HSE06 predicts that an AuO(110) slab (No. 14) (14.0 Å thick film) has an electron affinity of 6.33 eV.
OFR2 gives Sr₆Zn₅Al (No. 65) (remark: doubtful: it includes the strain energy of another functional's geometry) an energy of formation of -0.14 eV per atom.
HSE06 gives the (111) surface of MnIr3 (Pm-3m) (4.4 Å film) a net moment of 0.83 μB per atom.
HSE12s predicts that a TaMoN(110) slab (No. 129) (4.3 Å thick film) has a work function of 3.77 eV.
rVV10 gives vanadium diselenide (VSe₂) (No. 160) a density of states within about 0.2 eV of the Fermi level of 0.373 states/eV per atom, a mean Fermi velocity of 1.498 10⁵ m/s, a spin polarisation near the Fermi level of -60.72 % and a largest spin moment on one atom of 0.933 μB.
HSE12s predicts that a substitutional Br impurity at the Se site (BrSe) (site 2 of 4) in Cd₃Zn₅Se₄Te₄ (No. 160) (x_Br = 25%) has a calculated gap between filled and empty levels of 0.000 eV.
HSE06 gives a substitutional La impurity at the Ba site (LaBa) in Ba₂Au (No. 139) (1/18 substitution) a substitution energy of 0.17 eV.
HSE06 predicts that Ti6C2O (P42/mnm) has a calculated band gap of 0.00 eV.
GGA-PBEsol predicts that a neutral vacant O site (VO) (site 2 of 4) in europium phosphate (EuPO₄) (No. 14) (calculated in a cell of 24 atoms) has a density of states within about 0.4 eV of the Fermi level of 1.363 states/eV per atom, a spin polarisation near the Fermi level of 99.64 %, a net spin moment of the cell of 26 μB and a largest spin moment on one atom of 6.300 μB.
WC predicts that neutral O at an interstitial site (Oᵢ) in AlB₄N₅ (No. 82) (calculated in a cell of 30 atoms) has a calculated widest gap near the Fermi level of 3.849 eV and a calculated gap between filled and empty levels of 3.849 eV.
GGA-PBEsol gives a (001) film of V4Pd5 (about 7 Å thick, with Ag for the outermost Pd) a work function of 4.45 eV.
AM05 gives Yb₂MnSe₄ (No. 141) (remark: 4f moments left out) a density of states within about 0.4 eV of the Fermi level of 0.026 states/eV per atom, a spin polarisation near the Fermi level of 52.64 % and a largest spin moment on one atom of 4.126 μB.
vdW-DF-cx predicts that BaBeAsH (No. 156) has a calculated band gap of 1.50 eV.
r2SCAN+rVV10 predicts that the (100) surface of rubidium tetrachlorochromate(II) (Rb₂CrCl₄) (No. 139) (12.4 Å thick film) (remark: doubtful: it includes the strain energy of another functional's geometry) has a surface energy of 0.29 J/m².
r²SCAN predicts that TaNbAu (No. 46) has a volume of 18.3 Å³ per atom.
PET-MAD-S 1.6 (machine-learned potential) gives RaI₄ (No. 2) (remark: without LO-TO splitting) a top optical phonon of 155 cm⁻¹.
GGA-PBEsol predicts that a HfVO₄(100) slab (No. 12) (18.1 Å thick film) has an electron affinity of 4.24 eV.
HSE12 gives Mg₂Zn₃Al₂ (No. 12) a density of states within about 0.2 eV of the Fermi level of 0.254 states/eV per atom.
HSE06 gives Mg₃Pd₂In (No. 123) a calculated band gap of 0.00 eV.
GGA-PBEsol predicts that Ni3AgSn3 (Cm) has an elastic Debye temperature of 273.1 K.
r2SCAN+SOC gives a neutral Zn-on-Hg antisite (ZnHg) (next to 3 Se and 1 Te) in HgZnSeTe (No. 160) (32-atom host supercell, chemical potentials taken from the elemental phases) (remark: doubtful: it includes the strain energy of another functional's geometry) a defect formation energy of -0.83 eV.
GGA-PBEsol predicts that a neutral vacant N site (VN) (next to 3 Ti and 3 Zr) in HfZrTi₂N₄ (No. 166) (calculated in a cell of 32 atoms) has a density of states within about 0.4 eV of the Fermi level of 0.386 states/eV per atom.
WC gives a cubic zinc peroxide(001) slab (4.9 Å thick film) a calculated band gap of 2.16 eV. As measured, ZnO2 (Pa-3) has a band gap of 4.5 eV (nanostructure, optical measurement).
PET-OMat-S (machine-learned potential) gives MnRu₅Al₄ (No. 123) a lowest optical phonon at the zone centre (negative if imaginary) of 82.57 cm⁻¹.
mTASK predicts that Zn substituting for Ga in Ag2GaAlO4 (I-4) (1 in 4) has a net spin moment of the cell of 1.002 μB and a largest spin moment on one atom of 0.099 μB.
HISS predicts that the (100) surface of Au2Cu2SnSb (I4mm) (8.3 Å film) (remark: doubtful: it includes the strain energy of another functional's geometry) has a surface energy of 0.80 J/m².
r²SCAN predicts that Zr₄C₂NO (No. 65) has a density of states within about 0.4 eV of the Fermi level of 0.272 states/eV per atom, a shear modulus (Hill average) of 158.7 GPa, a Young's modulus (Hill average) of 388.5 GPa, an energy of mixing from Zr4C3O and Zr4N3O in the Cmmm structure of -8.570 meV/atom, a Poisson's ratio (Hill average) of 0.224 and a longitudinal speed of sound in a polycrystal of 8.027 km/s.
GGA-PBEsol predicts that Cd₅Pb₃Sn₂Se₄Te₆ (No. 5) (remark: doubtful: the cell and its end members may not have kept one structure) has an energy of mixing from Pb4SnSe2Te3 and Cd4SnSe2Te3 in the Imm2 structure of 23.51 meV/atom.
OFR2 predicts that Ba₂SrMnS₄O₂ (No. 139) has a density of states within about 0.4 eV of the Fermi level of 0.566 states/eV per atom, a spin polarisation near the Fermi level of 43.45 % and a largest spin moment on one atom of 1.482 μB.
GGA-PBEsol gives WTlO₄ (No. 65) a volume of 13.7 Å³ per atom.
LDA predicts that a Zr₅Fe₄Rh(101) slab (No. 123) (9.3 Å thick film) has a work function of 3.52 eV.
GGA-PBEsol predicts that ZrMn₆Ge₆ (No. 191) has a volume of 13.6 Å³ per atom. In experiments on it, the volume is 14.27 Å³/atom (diffraction).